Pa2VRe3 in P63/mmc, no. 194 by DFT (r2SCAN) → atomic volume 18 Å^3/atom
TiSiO4 in P3121, no. 152 by DFT (r2SCAN) → formation energy per atom -3.1 eV/atom
LiAg2VO4 in I-4, no. 82 by DFT (r2SCAN) → formation energy per atom -1.7 eV/atom
Mn2CoGa in F-43m, no. 216, transition: Curie by PBE linear response, Monte Carlo → Curie temperature from linear response 783 K; vs observed: Curie temperature 715 K (by magnetometry, on a single crystal)